Within PET-OMAD-S+D3(BJ) (machine-learned potential), Lu1 O4 Ta1 (P-4m2, no. 115) (external pressure of 10 GPa) is found to have a volume of 10 Å³/atom. Measurements on Lu1 O4 Ta1 (P2/c) at ambient pressure find a volume of 11.92 Å³/atom (diffraction).
Within DFT-LDA, Sc3GaO6 (R3) (at 4 GPa) is found to have a volume of 11 Å³/atom.
Ta2NbN3 (Cm) (+2% biaxial strain in the (001) plane) was studied in revTPSS, where its volume equals 11 Å³/atom.
Au1 Ga1 S1 Se1 (R3m, no. 160) was studied in PBE+D3(BJ), where its volume equals 23 Å³/atom.
Within DFT (PBEsol), Pd2 Pt1 Si4 Ti1 (Pm, no. 6) (-2% [010] uniaxial strain) is found to have a volume of 15 Å³/atom.
GeBiInSe4 (I-4m2) was studied in PET-OMat-S (machine-learned potential), where its volume equals 27 Å³/atom.
TaReAl10 (P312) was studied in DFT (PBEsol), where its volume equals 15 Å³/atom.
Ge1 Li2 O3 (Cmc21, no. 36) was studied in DFT (PBEsol), where its volume equals 11 Å³/atom. When it is measured, the volume is 10.66 Å³/atom (diffraction).
Within DFT (PBE), Mo2 Ta2 W1 (I4mm, no. 107) is found to have a volume of 17 Å³/atom.
Within DFT (PBEsol), Sr2AlTaO6 (P4/mmm) is found to have a volume of 12 Å³/atom.
Ga2Al3P3As2 (R3m) (+1.5% biaxial strain in the (0001) plane) was studied in DFT (PBE), where its volume equals 22 Å³/atom.
Fe2ZrSi2 (I4/mmm) was studied in DFT (PBEsol), where its volume equals 13 Å³/atom.
Within DFT (PBE), Ag8 Au1 In2 Sb1 (Amm2, no. 38) ((001) in-plane biaxial strain of +0.8%) is found to have a volume of 20 Å³/atom.
GaBNP (P3m1) (at 4 GPa) was studied in rev-vdW-DF2, where its volume equals 12 Å³/atom.
2H delafossite CuInO2 was studied in MACE-MPA-0 (machine-learned potential), where its volume equals 14 Å³/atom. When CuInO2 (R-3m) is measured, the volume is 13.60 Å³/atom (diffraction).
Within MACE-MPA-0 (machine-learned potential), Pt3NiAl4 (R3) (+2.4% biaxial strain in the (0001) plane) is found to have a volume of 15 Å³/atom.
Si2 Sn1 (Cm, no. 8) was studied in GFN1-xTB (tight binding), where its volume equals 25 Å³/atom.
Within optB88-vdW, F6 Ir1 K2 (P-3m1, no. 164) is found to have a volume of 14 Å³/atom. In experiments on it, the volume is 15.00 Å³/atom (diffraction).
B2 AgZn was studied in PET-OMAD-S (machine-learned potential), where its volume equals 15 Å³/atom. Experiment gives it a volume of 15.72 Å³/atom (diffraction).
Within PET-OMAD-S (machine-learned potential), ordered Ba0.5Sr0.5TiO3 (P4/mmm, no. 123) (-2.4% [100] uniaxial strain) is found to have a volume of 12 Å³/atom.
Ge1 Mn6 Zn1 (P4/mmm, no. 123) was studied in DFT (PBE) (remark: not the ground state), where its volume equals 12 Å³/atom.
O6 Pb2 Sc1 Ta1 (Amm2, no. 38) ((100) in-plane biaxial strain of +3%) was studied in DFT (PBE), where its volume equals 15 Å³/atom.
C1 N2 Nb1 Ta2 (Cm, no. 8) was studied in SevenNet-l3i5 (machine-learned potential), where its volume equals 12 Å³/atom.
β-PbO2 (P42/mnm, no. 136) was studied in PW91, where its volume equals 15 Å³/atom. Experiment gives it a volume of 13.88 Å³/atom (diffraction).
Within PET-OMAD-S (machine-learned potential), NiCu2Zn (P4/mmm) (at 8 GPa) is found to have a volume of 11 Å³/atom. As measured, NiCu2Zn (P4/mmm) at ambient pressure has a volume of 12.01 Å³/atom (diffraction).
BaZnSe2 (P3m1) was studied in PBEsol+D3, where its volume equals 31 Å³/atom.
PdSb2 (Pa-3) was studied in MACE-MPA-0 (machine-learned potential), where its volume equals 24 Å³/atom. As measured, it has a volume of 22.51 Å³/atom (diffraction).
Within revPBE, cubic Cs2AgInCl6 (external pressure of 1.5 GPa) is found to have a volume of 30 Å³/atom. As measured, Cs2AgInCl6 (Fm-3m) at ambient pressure has a volume of 28.68 Å³/atom (213 K, diffraction).
ordered Mg0.5Zn0.5SiO3 (Cm, no. 8) ((100) in-plane biaxial strain of +0.5%) was studied in DFT-LDA, where its volume equals 10 Å³/atom.
Mo1 N3 Ta1 W1 (R3, no. 146) ((0001) in-plane biaxial strain of +3%) was studied in PET-MAD-S 1.6 (machine-learned potential), where its volume equals 11 Å³/atom.
Ge1 O6 Si2 (C2, no. 5) was studied in PET-MAD-S 1.6 (machine-learned potential), where its volume equals 13 Å³/atom.
Within DFT (PBE), ordered In0.5Ga0.5Te (I4/mcm, no. 140) is found to have a volume of 31 Å³/atom.